Computed values

GGA-PBEsol run on ordered Sc₀.₂₅Ga₀.₂₅Al₀.₅N (#8) finished: volume = 12 Å³ per atom
MACE-MPA-0 (machine-learned potential) run on ZrIrCuIn intermetallic (#216) finished: longitudinal speed of sound in a polycrystal = 4.154 km/s, transverse speed of sound in a polycrystal = 1.816 km/s, elastic Debye temperature = 236.0 K
PET-OMat-S (machine-learned potential) run on LuCoC2 (Amm2), +2.25% shear strain between [001] and [010] finished: lowest optical phonon at the zone centre (negative if imaginary) = 170.6 cm⁻¹
HISS run on Sr₂Zn₃Ge (strontium zinc germanide) (#166) finished: density of states within about 0.2 eV of the Fermi level = 0.454 states/eV per atom
vdW-DF-C09 run on rock-salt InP (Fm-3m), -0.5% biaxial strain in the (110) plane (remark: without LO-TO splitting) finished: highest zone-center phonon = 183 cm⁻¹; vs expt.: InP (F-43m): highest zone-centre phonon = 304 cm⁻¹ (at room temperature, by Raman scattering, on a single crystal)
GGA-PBEsol run on AgAcPH (#129), [100]–[001] shear strain: +3.6% finished: lowest optical phonon at the zone centre (negative if imaginary) = 73.68 cm⁻¹
optB88-vdW run on TiSi₃O₈ (#12) finished: volume = 9 Å³ per atom
r²SCAN run on Na2HgSnS3Te (Cm) finished: mean distance from the Na site to its 4 nearest neighbours = 2.873 Å
DFT-LDA run on Mg₂Pd₂Al intermetallic (#71), uniaxially strained by +0.5% along [001] finished: volume = 17 Å³ per atom
GGA-PBEsol run on AgAl₄ intermetallic (#166) finished: density of states within about 0.2 eV of the Fermi level = 0.357 states/eV per atom
non-SCC DFTB (tight binding) run on c-boron nitride, [110]–[001] shear strain: +1.5% finished: energy relative to the unstrained cell = 1.401 meV/atom, shear stress = 4.716 GPa
GGA-PBEsol run on InGa3P2As2 (P3m1), at 2 GPa finished: volume = 22 Å³ per atom
rev-vdW-DF2 run on Ni₂AuIn intermetallic (#123) (remark: doubtful) finished: density of states within about 0.2 eV of the Fermi level = 0.338 states/eV per atom, mean Fermi velocity = 3.490 10⁵ m/s
vdW-DF3-opt2 run on TaNb₂W₃ intermetallic (#123) finished: volume = 17 Å³ per atom
AM05 run on YPt₃B₂ (yttrium platinum boride) (#191) finished: density of states within about 0.2 eV of the Fermi level = 0.591 states/eV per atom
DFT-LDA run on ordered Zn₁.₅Cd₀.₅OS (#5) finished: computed band gap = 0.8 eV
GGA-PBEsol run on FrCs₃Br₄ (francium cesium bromide) (#65), biaxial ε∥ = -1.5%, (010) plane (remark: without LO-TO splitting) finished: highest zone-center phonon = 88 cm⁻¹
rSCAN run on NaCdSb (sodium cadmium antimonide) (#194) finished: formation energy = -0.4 eV per atom
TM run on Ba₂Ta₂O₇ (barium tantalum oxide) (#74) (remark: doubtful: it includes the strain energy of another functional's geometry) finished: formation energy = -3.1 eV per atom
GGA-PBEsol run on VRh3 (Pm-3m), +2.4% uniaxial strain along [001] finished: lowest optical phonon at the zone centre (negative if imaginary) = 107.3 cm⁻¹
PET-OMAD-S (machine-learned potential) run on Zr3As4 (I-43d) finished: shear modulus (Hill average) = 60.52 GPa, Young's modulus (Hill average) = 155.7 GPa, elastic constant C11 = 213.3 GPa, elastic constant C12 = 75.83 GPa, elastic constant C44 = 55.60 GPa, highest zone-centre vibration of the computed cell = 216.9 cm⁻¹
BLYP run on MgO2 (Pa-3) finished: formation energy = -1.9 eV per atom; vs expt.: formation enthalpy = -2.15 eV/atom (298 K)
GGA-PBEsol run on Ir2Si3 (P-3m1) finished: resistivity times mean free path, ρλ (in the basal plane) = 15.08 10⁻¹⁶ Ω m², resistivity times mean free path, ρλ (along c) = 31.15 10⁻¹⁶ Ω m², Poisson's ratio (Hill average) = 0.365, longitudinal speed of sound in a polycrystal = 5.366 km/s, transverse speed of sound in a polycrystal = 2.473 km/s, elastic Debye temperature = 340.6 K
r²SCAN run on ordered Sc₀.₇₅Ga₀.₂₅N (#65), biaxial ε∥ = -0.5%, (010) plane finished: volume = 11 Å³ per atom
PBEsol+D3(BJ)-ATM run on LiTaIrAl (F-43m), at 12 GPa (remark: without LO-TO splitting) finished: highest zone-center phonon = 500 cm⁻¹
r²SCAN run on LaCo2Ge2 (I4/mmm) finished: volume = 17 Å³ per atom
GGA-PBEsol run on AgTi₄SnC₂ (silver titanium tin carbide) (#187) (remark: without LO-TO splitting) finished: highest zone-center phonon = 638 cm⁻¹
r²SCAN run on SrPdAu₄ intermetallic (#187) finished: resistivity from phonons at 300 K (in the basal plane) = 14.86 μΩ cm, resistivity from phonons at 300 K (along c) = 10.87 μΩ cm, electron-phonon coupling constant λ = 0.279, electrons' mean free path at 300 K = 14.51 nm
HSE run on Y3Ga5O4 (C2) finished: density of states within about 0.4 eV of the Fermi level = 0.229 states/eV per atom
HISS run on Ca2CuAuO4 (P4/mmm) finished: density of states within about 0.2 eV of the Fermi level = 0.065 states/eV per atom
PBEsol+D3(BJ) run on ordered GeS₀.₅Se₁.₅ (#8), biaxial ε∥ = -2.4%, (001) plane finished: computed band gap = 0.3 eV
PET-MAD-S 1.6+D3(BJ) (machine-learned potential) run on InCu₂PSe₄ (#121) (remark: without LO-TO splitting) finished: highest zone-center phonon = 237 cm⁻¹